- Ga₈O₅(BO₄)(BO₃)₃ [Cm]: r²SCAN+rVV10 volume 11.2 A^3/atom
- LaRhAl₄Si₂ [P4/mmm]: the RPA on formation and cohesion (on r²SCAN's orbitals) E_f (RPA) -0.63 eV per atom
- Cd₃TeSe₂ [Fdd2]: DFT-HSE06 computed minimum direct band gap 1.44 eV, computed SOC-corrected band gap 1.25 eV
- Hf₂Pd [I4/mmm], ISPIN = 1: DFT-r2SCAN ΔEf -0.51 eV per atom
- Na₄CdOF₄ [P4₂/m]: DFT-r2SCAN magnetic moment per atom 0.00 μB/atom
- TaVC(011̄1) slab [P3m1]: DFT-r2SCAN surface energy 2.58 J m⁻²
- AgTaS3 [Pnma]: DFT-r2SCAN magnetic moment per atom 0.00 μB/atom
- AcCoNi₂ [R3̄m], double counting: fixed, bands: r2scan, kelvin: 600: r²SCAN+DMFT at 600 K with a fixed double counting magnetic-ion contribution to the states at the poorer edge of the DMFT gap (0 if there is no gap or a wide band sets it) 0.00 %
- Sr2MnTc3O9 [Pnma]: r²SCAN+U maximum local moment m_max 4.29 Bohr magnetons, saturation magnetization 0.00 T, magnetic energy difference ΔE = E_other − EFM (lowest-energy other order) -225 meV per magnetic atom
- Mg₃Ge₂O₅(OH)₄ [P31m]: HSE06+D3 magnetic moment per atom 0.00 μB/atom
- Mo₃Al₄B₂ [P3̄m1]: DFT-r2SCAN ΔEf -0.22 eV per atom
- CoC₄ [Pmmm]: r²SCAN+rVV10 magnetic moment per atom 0.00 μB/atom
- TiCrSi₂ [Immm]: DFT-r2SCAN ρ 4.80 g cm⁻³, formation energy ΔEcp relative to the most competing phases 53 meV per atom, crystal binding energy relative to isolated atoms 4.87 eV per atom, DOS(EF) 0.50 per eV per atom
- ZrFeSb [F4̄3m]: DFT-r2SCAN ρ 7.60 g cm⁻³, formation energy ΔEcp relative to the most competing phases 117 meV per atom, crystal binding energy relative to isolated atoms 4.73 eV per atom, DOS(EF) 0.38 per eV per atom
- carbon dioxide [P2₁2₁2₁]: optB86b-vdW ρ 2.15 g cm⁻³, formation energy ΔEcp relative to the most competing phases 271 meV per atom [observed: CO2 (cubic, Pa-3): density 1.56 g/cm³ (194 K)]
- BaLu₂S₄(100) slab [Pnma]: DFT-r2SCAN surface energy 0.69 J m⁻²
- Ge₃Se₄ [P3̄]: DFT-r2SCAN computed minimum direct band gap 0.74 eV
- Ra₂CaMoO₆ [Fm3̄m]: DFT-r2SCAN modulus of rigidity (G) 68 GPa, modulus of elasticity 172 GPa
- zinc-blende InSb [F-43m]: r²SCAN+rVV10 volume 34.7 A^3/atom [observed: volume 33.98 Å³/atom (diffraction)]
- LiCuMnSiO₄ [I4̄]: a learned potential, on a structure that the potential relaxed and DFT didn't mean atomic volume of the structure optimised with a machine-learned potential and not with DFT 10.91 A^3/atom, ΔEf with both energy and relaxation from an ML potential instead of DFT -2.266 eV per atom, energy relative to competing phases from a machine-learning potential, on a geometry optimized with the potential but not with DFT 65 meV per atom
- NaCu₂O₄ [I4₁/a]: DFT-r2SCAN volume 11.2 A^3/atom
- Zn2VO(PO4)2 [I4cm]: r²SCAN+U spin-spiral stabilization energy relative to the most stable collinear configuration 0.0 meV per magnetic atom, spin-spiral turn angle between the closest neighbors that turn, measured from collinear alignment 0.00 degrees, spin rotation per unit length along the spiral propagation direction 0 ° per nm
- Rh₇IrAl₈ [P4/mmm]: derived from r²SCAN and from the RPA on formation and cohesion (on r²SCAN's orbitals) negative of the RPA formation enthalpy per unit volume 13.21 kJ/cm³
- Ga2B [C2/m]: DFT-r2SCAN ρ 5.23 g cm⁻³, formation energy ΔEcp relative to the most competing phases 88 meV per atom, crystal binding energy relative to isolated atoms 3.87 eV per atom, DOS(EF) 0.20 per eV per atom